Computed values

Experiment gives NaBr (Fm-3m) at ambient pressure a volume of 26.65 Å³/atom (305 K, diffraction).
Q: What does DFT (PBEsol) give for rock-salt NaBr (under 1.5 GPa pressure)?
A: The average volume per atom is 24.5 A^3/atom.